1. trigonal Zr2SnS6 in P-3m1, -3.6% biaxial strain in the (0001) plane, other dimensions held: CAM-B3LYP calculated band gap 4.01 eV
2. tetragonal Nb7Ti in I4/mmm: HSE Debye temperature from elastic constants 226.0 K
3. MoPt2Se6 in C2/m: DFT-LDA (remark: doubtful: it includes the strain energy of another functional's geometry) ΔH_f -0.23 eV/atom
4. tetragonal AgCuSeO4 in I-4: rVV10 electronic density of states near the Fermi level (within about 0.2 eV) 0.339 states/eV per atom, single-crystal elastic constant C11 95.94 GPa, single-crystal elastic constant C12 96.30 GPa, single-crystal elastic constant C13 41.97 GPa, single-crystal elastic constant C33 38.77 GPa, single-crystal elastic constant C44 13.85 GPa
5. tetragonal CuBS2 in I-42d, +2.25% shear strain between [110] and [001]: r²SCAN calculated E_g^dir 1.955 eV [measured: unstrained CuBS2 (I-42d): band gap 3.61 eV (powder, UV-Vis diffuse reflectance)]
6. Cs2KVBr6 in Fm-3m, spins ferromagnetic: mTASK (remark: doubtful: the average over energy may be far from the value at the Fermi level itself, and can even change the other way) electronic density of states near the Fermi level (within about 0.4 eV) 0.418 states/eV per atom
7. monoclinic SnAg2SbBi2 in Cm: PET-MAD-S 1.6 (machine-learned potential) (remark: doubtful: it relaxed to a cell whose proportions differ from the given one's by over 8%) Voigt–Reuss–Hill shear modulus 6.50 GPa, polycrystalline Young's modulus (Hill) 18.86 GPa, Poisson's ratio (Voigt–Reuss–Hill average) 0.450, aggregate compressional wave velocity V_P 2.870 km/s, S-wave velocity of the polycrystalline material 0.862 km/s, Debye temperature from elastic constants 96.73 K
8. orthorhombic BeSe2 in Pnnm, at 2 GPa: HSE longest Se–X distance (X = first-shell neighbor) 2.438 angstrom, volume strain ε_V -2.435 %